compound	symmetry	measured	functional	result
CsTa3O6(SeO3)2	#164	a = 5.515, c = 10.571 Å (293 K, diffraction)	GGA-PBE	unit-cell parameter a 5.592 Å; lattice constant c 10.998 Å
anatase (titania)	-	a = 3.784, c = 9.515 Å (anatase)	revTPSS	unit-cell parameter a 3.800 Å; lattice constant c 9.582 Å
barium nickel tungstate	Fm$\bar{3}$m	a = 8.075 Å (polycrystal, powder X-ray diffraction)	r²SCAN	unit-cell parameter a 8.073 Å
mercury(II) sulfate	Pmn2$_1$	a = 6.572, b = 4.778, c = 4.812 Å (diffraction, on the paper's own axes)	rVV10	unit-cell parameter a 6.714 Å; lattice constant b 4.833 Å; lattice constant c 4.898 Å
AgAsSe$_2$	R$\bar{3}$m	a = 3.915, c = 20.376 Å (diffraction)	MS2	unit-cell parameter a 3.868 Å; lattice constant c 19.269 Å
CuSiO3·H2O	R-3	a = 14.61, c = 7.8 Å (dioptase (phenacite type), 298 K, X-ray diffraction)	AM05	unit-cell parameter a 14.628 Å; lattice constant c 7.759 Å
hauerite (manganese disulphide)	-	a = 6.101 Å (pyrite, 301 K, X-ray diffraction)	AM05	unit-cell parameter a 5.427 Å
columbite-(Mn) (manganese(II) niobate)	-	a = 14.424, b = 5.761, c = 5.084 Å (diffraction, on the paper's own axes)	PBE0	unit-cell parameter a 14.447 Å; lattice constant b 5.784 Å; lattice constant c 5.066 Å
Li2PbGeS4	I-42m	a = 6.522, c = 7.76 Å	HSEsol	unit-cell parameter a 6.481 Å; lattice constant c 7.670 Å
Ag2MoO4	Fd-3m	a = 9.318 Å (β, cubic spinel)	revPBE	unit-cell parameter a 9.579 Å
defect chalcopyrite mercury gallium sulfide	-	a = 5.507, c = 10.23 Å (defect chalcopyrite, 298 K)	r²SCAN	unit-cell parameter a 5.585 Å; lattice constant c 10.266 Å
chromium gallium carbide	P6$_3$/mmc	a = 2.88, c = 12.61 Å	vdW-DF3-opt2	unit-cell parameter a 2.860 Å; lattice constant c 12.410 Å